[PET-OMAD-S (machine-learned potential)] RuCo2NiSi8 (R3m), at 2.5 GPa: volume = 13.0 Å³/atom
[SevenNet-0 (machine-learned potential)] O13Ta6 (C2/m), (001) biaxial strain, ε = +0.8%: volume = 13.9 Å³/atom
[PBEsol] bcc iridium: volume = 14.6 Å³/atom; vs lab value: Ir (Fm-3m): volume 14.15 Å³/atom (diffraction)
[rev-vdW-DF2] zirconium germanate (ZrGeO4) (P-4m2): volume = 10.8 Å³/atom; vs lab value: ZrGeO4 (I41/a): volume 10.41 Å³/atom (diffraction)
[rev-vdW-DF2] 1T-platinum diselenide, (0001) biaxial strain, ε = -1.5%: volume = 21.1 Å³/atom; vs lab value: unstrained PtSe2 (P-3m1): volume 20.18 Å³/atom (diffraction)
[PET-MAD-S 1.6 (machine-learned potential)] VCoSi (Amm2), +1.5% biaxial strain in the (001) plane: volume = 11.8 Å³/atom; vs lab value: unstrained VCoSi (Pnma): volume 12.23 Å³/atom (293 K, diffraction)
[PBE] MgZnSiO4 (C2/m), -1% uniaxial strain along [010]: volume = 10.9 Å³/atom
[PBE] B3N8Ta3 (Pm): volume = 11.3 Å³/atom
[PBEsol] GaNi3SbZn3 (Amm2), (001) biaxial strain, ε = +1.2%: volume = 13.6 Å³/atom
[PBEsol] Gd2MoO8Si (I-4), (001) biaxial strain, ε = +1.5%: volume = 12.0 Å³/atom
[rSCAN] ordered AlP0.5As0.5 (R3m), (0001) biaxial strain, ε = -0.5%: volume = 21.4 Å³/atom
[PBEsol] rhombohedral BaTiO3 (R3m), +4.5% biaxial strain in the (0001) plane: volume = 13.9 Å³/atom; vs lab value: unstrained BaTiO3 (R3m): volume 12.84 Å³/atom (diffraction)
[rigid-ion Morse (force field)] MgO3Zn2 (Cm): volume = 11.8 Å³/atom
[PET-OMAD-S (machine-learned potential)] Al2InN4Y (P-42m): volume = 13.3 Å³/atom
[MACE-MPA-0+D3(BJ) (machine-learned potential)] KLaO6Sn2 (P4/mmm): volume = 13.6 Å³/atom
[r²SCAN] magnesium acetylide (MgC2) (I4/mmm): volume = 12.2 Å³/atom
[WC] GaYN2 (P-4m2): volume = 14.7 Å³/atom
[PBEsol] lithium calcium germanate (Li2CaGeO4) (I-42m), (001) biaxial strain, ε = -0.5%: volume = 10.8 Å³/atom; vs lab value: unstrained Li2CaGeO4 (I-42m): volume 10.89 Å³/atom (diffraction)
[MACE-MPA-0 (machine-learned potential)] ordered CuS0.5Se0.5 (P3m1): volume = 18.7 Å³/atom
[MACE-MPA-0 (machine-learned potential)] MgCuAl4O8 (F-43m), +2% uniaxial strain along [001]: volume = 9.8 Å³/atom
[SevenNet-0 (machine-learned potential)] BGaP2 (P3m1): volume = 15.6 Å³/atom
[PET-OMAD-S (machine-learned potential)] anatase titanium dioxide, at a pressure of 4 GPa: volume = 11.1 Å³/atom; vs lab value: TiO2 (I41/amd) at ambient pressure: volume 11.36 Å³/atom (diffraction)
[r²SCAN] orthorhombic dicalcium germanide, (001) biaxial strain, ε = -0.5%: volume = 27.7 Å³/atom; vs lab value: unstrained Ca2Ge (P63mc): volume 31.39 Å³/atom (diffraction)
[PBEsol] InTaP2O (C2/m), at 12 GPa: volume = 17.0 Å³/atom